Computed values

According to PET-MAD-S 1.6 (machine-learned potential), Bi4CdZnSe8 (space group C2) has a ΔE_f of -0.4 eV per atom. According to GW (G0W0@PBE), ordered Mg0.25Zn0.75O (space group Pm) has a theoretical band gap of 2.8 eV. Measurements on Mg0.25Zn0.75O (alloy, wurtzite, P63mc) find a band gap of 3.8 eV (film, 300 K, optical absorption).